{"formula": "titanium orthosilicate (TiSiO4)", "sg": "F-43m", "case": "at 6 gigapascals", "xc": "DFT (PBEsol)", "static ε_r": 4.8, "experiment": "Ti0.5Si0.5O2 (alloy): static permittivity = 23 (sol-gel film calcined at 600 C, 0.5 kHz to 13 MHz, approximate)"}
{"formula": "K5CuSb2", "sg": "R-3m", "case": "+2.4% biaxial strain in the (0001) plane, other dimensions held", "xc": "DFT (PBEsol)", "remark": "doubtful", "static ε_r": 16.7}
{"formula": "WMo3S8", "sg": "Pmm2", "case": "+5.4% shear strain between [100] and [010]", "xc": "PBE+D3(BJ)", "static ε_r": 12.6}
{"formula": "magnesium oxide (MgO)", "case": "biaxially strained by +3% in the (111) plane, cell otherwise fixed", "xc": "DFT (PBEsol)", "static ε_r": 12.2, "experiment": "unstrained MgO (cubic, Fm-3m): static permittivity = 9.65 (298 K)"}
{"formula": "SiGeO4", "sg": "Cmmm", "xc": "DFT (PBE)", "static ε_r": 13.4}
{"formula": "barium trisulfide (BaS3)", "sg": "P-421m", "xc": "DFT (PBEsol)", "static ε_r": 12.7}
{"formula": "gallium nitride (GaN)", "case": "biaxially strained by +1% in the (0001) plane, cell otherwise fixed", "xc": "DFT (PBEsol)", "static ε_r": 10.8, "experiment": "unstrained GaN (P63mc): static permittivity = 8.9 (300 K)"}
{"formula": "2H-tin disulfide", "case": "+1.2% equibiaxial strain in (0001)", "xc": "PBE+D3(BJ)", "static ε_r": 16.0, "experiment": "unstrained SnS2 (P-3m1): static permittivity = 17.8 (in the basal plane)"}
{"formula": "cubic perovskite potassium magnesium fluoride", "case": "-0.5% equibiaxial strain in (110)", "xc": "DFT (PBE)", "static ε_r": 6.8, "experiment": "unstrained KMgF3 (Pm-3m): static permittivity = 5.39 (single crystal, infrared reflectivity at room temperature)"}
{"formula": "KAg2PS4", "sg": "I-42m", "xc": "DFT (PBEsol)", "static ε_r": 10.5}
{"formula": "ilmenite CdSnO3", "sg": "R-3", "xc": "DFT (PBEsol)", "remark": "doubtful", "static ε_r": 12.4}
{"formula": "Sn2GeSiO8", "sg": "Cmmm", "xc": "DFT (PBE)", "remark": "doubtful", "static ε_r": 14.2}